First-principles data

In the lab, Sc (P63/mmc) shows a Poisson's ratio of 0.279 (polycrystal, 295 K). In the lab, Sc (hcp, P63/mmc) shows a Young's modulus of 75.5 GPa (polycrystal, 296 K). PBE predicts that bcc Sc has a Young's modulus (Voigt–Reuss–Hill average) of 32.09 GPa and a VRH Poisson's ratio of 0.399. r2SCAN predicts that ThCr2Si2-type BaRh$_2$As$_2$ (+2% axial strain in the [100] direction) has a volume per atom of 21.6 Å^3/atom. PBEsol predicts that cubic Sn-Bi compound Sn$_3$Bi$_2$ (space group Pn-3m, cubic) (at a pressure of 2 GPa) (remark: doubtful: the k-mesh, or the interpolation on it, may be too coarse) has a DOS within ~0.2 eV of E$_F$ of 0.302 states/eV per atom. LAK gives monoclinic Cr$_6$C$_5$ (chromium carbide) (space group C2/m, monoclinic) a DOS within ~0.4 eV of E$_F$ of 0.938 states/eV per atom. Experiment gives unstrained CsCl (CsCl type, Pm-3m) an electronic permittivity of 2.6 (infrared reflectivity oscillator fit). PBEsol predicts that rock-salt CsCl (space group Fm-3m, cubic) (+1% axial strain in the [110] direction) has a lowest ω$_{opt}$(Γ) (< 0 if imaginary) of 95.58 cm-1 and a mean high-frequency relative permittivity of 2.501. PBE predicts that monoclinic Mg$_3$Zn$_5$O$_8$ (magnesium zinc oxide) (space group Pm, monoclinic) ([001], [010] shear strain component = +1.5%) (remark: doubtful: the differences between the cells may be largely numerical noise or rounding) has a m$_e$* of 0.24 mₑ. PBE+D3 predicts that a nanosheet of Sb$_2$Te$_3$ has a m$_e$* of 0.10 mₑ. PBE gives spinel MnNi$_2$O$_4$ (remark: not the ground state) a largest single-site spin moment (m$_{max}$) of 3.464 μ_B. PBEsol predicts that orthorhombic In$_2$GaAl$_2$Sb$_5$ (indium gallium aluminum antimonide) (space group Imm2, orthorhombic) has an enthalpy of formation of -0.09 eV atom⁻¹. HSE06@PBE predicts that a nanosheet of MgAu$_2$SiS$_4$ has a computed E$_g$^dir of 2.822 eV. r2SCAN predicts that RuNiAl2 (space group P4/mmm) (+0.8% uniaxial strain along [001]) has a volume per atom of 12.6 Å^3/atom. Experimentally, AlN (P63mc) has a volume of 10.43 Å³/atom (diffraction). PBE+D4 predicts that cubic AlN (aluminum nitride) (space group F-43m, cubic) has a volume per atom of 10.4 Å^3/atom. PBE gives tetragonal KFe$_2$As$_2$ (potassium iron arsenide) (space group I4/mmm, tetragonal) (-1.5% axial strain in the [110] direction) a DOS within ~0.2 eV of E$_F$ of 0.807 states/eV per atom, a DOS spin polarization near E$_F$ of -59.76 %, a largest single-site spin moment (m$_{max}$) of 1.000 μ_B, a strain-induced change in total energy of 1.273 meV atom⁻¹ and a uniaxial tensile stress (negative in compression) of -1.286 GPa. PBEsol gives monoclinic Cd$_5$HgS$_6$ (cadmium mercury sulfide) (space group Cm, monoclinic) (biaxially strained by +1.5% in the (001) plane) a lattice constant a of 21.77 Å, a unit-cell parameter b of 4.197 Å, a c-axis lattice parameter of 7.076 Å, a volumetric mass density of 5.218 g/cm3, a mean distance to the closest neighbouring atom of 2.537 Å and a d$_{min}$(Cd–first shell) of 2.533 Å. r²SCAN+D3(BJ) gives inverse perovskite Sm$_3$InN a net magnetic moment μ of 3.33 μB per atom. In the lab, SiC (F-43m) shows a Vickers hardness of 2550 kgf/mm² (β, ceramic, 2 kgf load, hot pressed) and a Debye temperature of 1200 K (3C, 300 K). In the lab, SiC (phase not stated) shows a transverse speed of sound of 7.49 km/s. r2SCAN predicts that 3C-SiC (space group F-43m) has an empirical-model Hv of 30.88 GPa, a transverse sound velocity v$_t$ of the polycrystalline aggregate of 7.965 km/s and a Debye temperature derived from elastic moduli of 1196 K. HSE06@PBE gives tetragonal BaAl$_2$HfO$_6$ (barium aluminum hafnium oxide) (space group I-42m, tetragonal) a computed band-gap energy of 5.15 eV. HSE06@PBE gives rhombohedral B$_2$AsSb (space group R3m, rhombohedral) a computed band-gap energy of 1.25 eV. LDA gives cubic GaY$_3$N$_4$ (gallium yttrium nitride) (space group P-43m, cubic) a m$_e$* of 0.27 mₑ. PBEsol gives orthorhombic InB$_2$AlP$_4$ (space group Amm2, orthorhombic) (-1% axial strain in the [001] direction) a longest center-to-vertex distance in the B coordination polyhedron of 2.082 Å and an average lateral strain of 0.314 %. PBE gives orthorhombic Pb$_2$ZrTiO$_6$ (lead zirconium titanium oxide) (space group Amm2, orthorhombic) (biaxially strained by -0.75% in the (001) plane) a lattice strain perpendicular to the (001) planes of 2.611 %. revPBE predicts that CuCr2S4 (space group P2/m) (remark: doubtful: it includes the strain energy of another functional's geometry) has a relative energy vs. the Fd-3m polymorph of 108.8 meV atom⁻¹. Experimentally, unstrained Lu2Si2O7 (C2/m) has a volume of 12.51 Å³/atom (293 K, diffraction). PET-OMat-S (machine-learned potential) gives monoclinic Lu$_2$Si$_2$O$_7$ (space group C2/m, monoclinic) (+1.2% axial strain in the [100] direction) a volume per atom of 12.7 Å^3/atom. PBEsol predicts that monoclinic Cu$_2$ScAlO$_4$ (copper scandium aluminum oxide) (space group P2/m, monoclinic) has a static ε$_r$ of 12.2. When NiSi2 (Fm-3m) is measured, the volume is 13.17 Å³/atom (diffraction). SevenNet-l3i5 (machine-learned potential) gives tetragonal NiSi$_2$ (nickel silicide) (space group I4/mmm, tetragonal) (remark: doubtful: it relaxed to a cell whose proportions differ from the given one's by over 8%) a volume per atom of 12.0 Å^3/atom. PBE predicts that MgNiH2 (space group P4/mmm) (+2% biaxial strain in the (001) plane) has a volume per atom of 9.0 Å^3/atom. LDA predicts that a nanosheet of CdSeMoO$_6$ (under an in-plane biaxial strain of +1%) has a strain-induced change in total energy of 1.345 meV atom⁻¹ and a mean in-plane stress (σ$_{xx}$ + σ$_{yy}$)/2 (negative in compression) of 1.399 N/m. PBE predicts that cubic perovskite BaTiO$_3$ (biaxially strained by +2% in the (111) plane) has a hole effective mass (harmonic mean over directions) of 1.209 mₑ, a strain-induced change in total energy of 10.79 meV atom⁻¹ and an avg. in-plane stress (+ = tension) of 6.726 GPa. PET-OMat-S+D3(BJ) (machine-learned potential) gives orthorhombic WMo$_3$S$_8$ (tungsten molybdenum sulfide) (space group Imm2, orthorhombic) (-1.5% axial strain in the [100] direction) a strain-induced change in total energy of 2.595 meV atom⁻¹ and a uniaxial tensile stress (negative in compression) of -3.228 GPa. PW91 gives Li2TaNbO6 (space group R-3) (+2% uniaxial strain along [1-100], other dimensions held) a strain-induced change in total energy of 3.408 meV atom⁻¹ and a uniaxial tensile stress (negative in compression) of 4.878 GPa. r2SCAN gives trigonal Pt$_2$MnSe$_3$ (platinum manganese selenide) (space group P-3m1, trigonal) (using the Pt$_2$HgSe$_3$ cell parameters) a net magnetic moment μ of 0.82 μB per atom. MACE-MPA-0 (machine-learned potential) gives trigonal ZrSi$_4$C$_3$Ge$_2$ (space group P3m1, trigonal) a lowest ω$_{opt}$(Γ) (< 0 if imaginary) of 30.54 cm-1.